DFT results

formula, space group, method, result, experiment
IrSe₂, "Pnma, No. 62", r²SCAN, cohesive energy 4.48 eV per atom, -
zinc-blende ZnS, F-43m, revPBE+D3, TO phonon at Γ 286 cm⁻¹, zone-centre TO phonon = 279 cm⁻¹ (zincblende)
hcp Ho, -, rev-vdW-DF2, volume 30 Å³ per atom, volume = 31.12 Å³/atom (diffraction)
Cu3Au-type SnPd₃, -, PBE0, volume 16 Å³ per atom, volume = 15.71 Å³/atom (diffraction)
rock-salt YbP, -, GGA-PBE, net moment 0.0 μB per atom, -
Hg₃Se₂Br₂, "C2/m, No. 12", r²SCAN, calculated band gap 1.8 eV, band gap = 2.22 eV (direct)
NbTbBa₂O₆, "I4/m, No. 87", revPBE, electronic permittivity 4.80, -
rutile CrO₂, -, RPBE, volume 10 Å³ per atom, volume = 9.50 Å³/atom (diffraction)